DFT results

IrCoSi2 (space group P21), -1.2% uniaxial strain along [001] / MACE-MPA-0 (machine-learned potential) / volume 12.1 Å³/atom
orthorhombic GeSi2O6 (space group C222), +0.5% uniaxial strain parallel to [010] / DFT-PBE / energy relative to the unstrained cell 0.074 meV/atom / uniaxial stress, positive in tension 0.406 GPa
orthorhombic Ba2SrHfTi2O9 (space group Cmmm), -2% biaxial strain parallel to (001) / DFT-PBE / energy relative to the unstrained cell 12.32 meV/atom / mean in-plane stress, positive in tension -7.444 GPa
CaZn2O3 (space group C2) / SevenNet-l3i5 (machine-learned potential) / volume 14.0 Å³/atom
cubic ordered Mg0.5Zn0.5Al2O4 (space group F-43m) / DFT-PBEsol / volume 9.6 Å³/atom
rhombohedral RbLaF4 (space group R-3m) / GW (G0W0@PBE) (remark: doubtful) / computed band gap 13.69 eV
orthorhombic B4N3P (space group Pmm2), +1.2% uniaxial strain parallel to [010] / DFT-PBEsol / computed band gap 0.00 eV
trigonal In3NPAs (space group P3m1) / SCAN / volume 22.8 Å³/atom
trigonal Sn3S5Se (space group P3m1), external pressure of 1.5 GPa / HSE06@PBE / computed band gap 1.45 eV
Ti6GaAlC2 (space group P4/mmm) / MACE-MPA-0 (machine-learned potential) / lowest optical phonon at the zone centre (negative if imaginary) 125.7 cm⁻¹
trigonal Zr2Pt3Se10 (space group P-3m1) / PBE+D3(BJ) / energy of formation -0.76 eV/atom
MoReSe4 (space group Cm), on the lattice of MoReTe4 / DFT (LDA) / net moment 0.00 μB/atom
hexagonal MnSi (space group P6_3/mmc), initial structure: NiAs type / DFT-r2SCAN / net moment 1.02 μB/atom; vs measured: MnSi (P213): saturation moment per atom 0.2 μB (magnetization measurement)
trigonal ordered Hg0.5Mg0.5Se (space group P3m1), ordered P3m1 structure with 12% unlike-atom pairs / RPBE (remark: doubtful: it includes the strain energy of another functional's geometry) / energy of formation -0.60 eV/atom
tetragonal ordered Mg0.8Zn0.2S (space group I4/m) / HSE06@PBE / computed band gap 2.83 eV
Sr2ZrTiO6 (space group P4/mmm) / DFT-PBEsol / volume 13.0 Å³/atom
RuBr3, 2D sheet / DFT-PBEsol / work function 5.47 eV
In2Ga2AlN5 (space group R3m), +3% uniaxial strain along [11-20], other dimensions held / PET-OMat-S (machine-learned potential) / energy relative to the unstrained cell 7.874 meV/atom / uniaxial stress, positive in tension 7.982 GPa
rhombohedral GePtF6 (space group R-3m) / DFT-PBEsol / lowest optical phonon at the zone centre (negative if imaginary) -48.75 cm⁻¹
trigonal PtS2 (space group P-3m1) / PBE+D3(BJ) / bulk modulus 63 GPa
VSiC2 (space group P63mc) / DFT-PBEsol / energy of formation 0.08 eV/atom
B2 NiSi / DFT-PBEsol (remark: without LO-TO splitting) / top optical phonon 233 cm-1; vs measured: NiSi (Pnma): highest zone-centre phonon 398 cm⁻¹ (film, Raman scattering at room temperature)
MoS2, 2D sheet / DFT-PBE / ionization energy 5.92 eV
rhombohedral AlPN2 (space group R3m) / DFT (LDA) (remark: doubtful) / mean electron mass 0.44 m_e